| crystal | space group | case | theory | remark | result | measured |
|---|---|---|---|---|---|---|
| IrRh6In | P4/mmm | - | r2SCAN meta-GGA | - | average DOS within approximately ±0.2 eV of the Fermi level 0.848 states/eV per atom | - |
| CrCoGe | P63/mmc | - | GGA-PBEsol | - | average DOS within approximately ±0.2 eV of the Fermi level 1.039 states/eV per atom; spin polarization around the Fermi energy 25.52 %; highest spin magnetic moment among all atomic sites 1.643 μ_B; MCA energy (positive for easy-axis anisotropy) -0.009 meV/atom; Ku -0.120 MJ/m³; M_orb for the most magnetic atomic species -0.008 μ_B | - |
| thortveitite-type Sc2Ge2O7 | - | at 3 GPa | HSE06+BSE | - | median photon energy of the optical transitions 8.339 eV | - |
| NaFeO2 | P2/c | - | PBEsol+DMFT | - | largest local d moment surviving at long times in the paramagnet 4.713 μ_B; instantaneous d-shell moment (maximum over sites) 4.739 μ_B | - |
| NaTi2Cl6 | P-31m | - | TASK | - | highest spin magnetic moment among all atomic sites 1.335 μ_B | - |
| AgZnBi | C2/m | +2.4% biaxial strain in the (010) plane, other dimensions held | HSE06 hybrid DFT | - | calculated band gap Eg 0.00 eV | - |
| Sc2MnNi2 | Immm | - | SCAN | not the ground state; doubtful: it includes the strain energy of another functional's geometry | enthalpy of formation -0.43 eV per atom | - |
| Ti3Pt2NiSi3 | Cm | - | SCAN+rVV10 | doubtful: it includes the strain energy of another functional's geometry | relative energy E_rel (reference: Imm2 ordering) 1.844 meV/atom | - |
| ZrRhGa | Pnma | - | SevenNet-l3i5 (machine-learned potential) | - | elastic-constant Debye temperature TD 215.7 K | - |
| BaScO6I | P312 | - | SevenNet-0 (machine-learned potential) | - | average volume per atom 16.3 Å^3/atom | - |
| SnPb2Si13 | P-42m | - | SG4 | - | GH 42.71 GPa; E_Hill 108.4 GPa; elastic modulus C11 120.4 GPa; elastic modulus C12 56.85 GPa; elastic modulus C13 56.64 GPa; elastic modulus C33 121.2 GPa | - |
| W2Mo2SeTe7 | P3m1 | - | PBEsol+DMFT | - | largest local d moment surviving at long times in the paramagnet 0.020 μ_B; instantaneous d-shell moment (maximum over sites) 1.795 μ_B | - |
| SnS | P21/m | +1% biaxial strain in the (001) plane | rev-vdW-DF2 | - | average volume per atom 24.6 Å^3/atom | unstrained SnS (Pnma): volume 24.31 Å³/atom (diffraction) |
| LaCuO2 | P63/mmc | - | r2SCAN meta-GGA | - | average volume per atom 18.1 Å^3/atom | LaCuO2 (R-3m): volume 18.10 Å³/atom (diffraction) |
| Ti5Ru3 | Im-3m | - | r2SCAN meta-GGA | - | enthalpy of formation -0.60 eV per atom | - |
| HfTaW2C4 | C2/m | +1.6% biaxial strain in the (001) plane, other dimensions held | PET-OMat-S (machine-learned potential) | - | strain energy per atom 13.08 meV/atom; average of the two in-plane principal stresses (tension taken as positive) 11.42 GPa | - |
| Pt3Ni5 | R3m | spins ferromagnetic | r2SCAN meta-GGA | - | magnetic moment 0.63 μB/atom | - |
| Ir5CoAl4 | P4/mmm | +1% biaxial strain in the (001) plane | r2SCAN meta-GGA | doubtful: the run may have ended in a false, metastable or unconverged electronic or spin state | average DOS within approximately ±0.2 eV of the Fermi level 0.889 states/eV per atom; highest spin magnetic moment among all atomic sites 0.001 μ_B | - |
| Ca2AgBiTe4 | P2/m | - | optPBE-vdW | doubtful | electron band mass 0.20 m0 | - |
| Rb2In2As2O | C2/m | - | MACE-MPA-0 (machine-learned potential) | - | average volume per atom 28.1 Å^3/atom | - |
| Ni4Cu5 | I4/mmm | - | r²SCAN+rVV10 | - | average DOS within approximately ±0.2 eV of the Fermi level 0.771 states/eV per atom; spin polarization around the Fermi energy -54.66 %; highest spin magnetic moment among all atomic sites 0.462 μ_B | - |
| K3Na2AuO2Te | P-4m2 | -2% biaxial strain in the (001) plane | r²SCAN+D4 | - | electron band mass 1.03 m0 | - |
| wurtzite ZnPo | - | - | GAM | - | average volume per atom 36.0 Å^3/atom | ZnPo (F-43m): volume 31.39 Å³/atom (diffraction) |
| Ag5Li3 | P4/mmm | -0.5% biaxial strain in the (110) plane | v2-sregTM | - | average DOS within approximately ±0.2 eV of the Fermi level 0.347 states/eV per atom | - |